DFT results

M-type hexaferrite BaFe12O19 | BLYP | a-axis lattice constant: 5.940 Å | c: 23.578 Å [measured: a = 5.88, c = 23.19 Å (M-type hexaferrite, single crystal, bulk, flux grown, XRD)]
scheelite-type strontium molybdate | r2SCANh | a-axis lattice constant: 5.401 Å | c: 11.938 Å [measured: a = 5.36, c = 11.94 Å (scheelite)]
Ce15B8N25 in R-3c | RPBE | V/N: 12.9 Å3/atom [measured: volume 13.38 Å³/atom (diffraction)]
rock-salt strontium selenide in Fm-3m | r2SCAN+D4 | single-crystal elastic constant C33: 107 GPa | single-crystal elastic constant C44: 23.1 GPa | single-crystal elastic constant C66: 23.1 GPa
trigonal lithium hexafluorozirconate | PBEsol, harmonic, on the crystal relaxed again in that | highest Γ-point phonon frequency including LO-TO splitting: 620 cm^-1
phase II cesium nitrate | DFT (r2SCAN) | V/N: 17.8 Å3/atom [measured: volume 17.70 Å³/atom (diffraction)]
delafossite palladium cobaltate | r2SCAN0 | shear modulus of a randomly oriented polycrystal: 107 GPa | isotropic Young's modulus: 280 GPa | effective isotropic Poisson ratio: 0.311 | single-crystal elastic constant C11: 378 GPa | single-crystal elastic constant C12: 149 GPa | single-crystal elastic constant C13: 136 GPa
CsLu7S11 in Cmce | optB86b-vdW | a-axis lattice constant: 15.113 Å | unit-cell parameter b: 13.276 Å | c: 18.664 Å [measured: a = 15.228, b = 13.357, c = 18.777 Å (293 K, diffraction, on the paper's own axes)]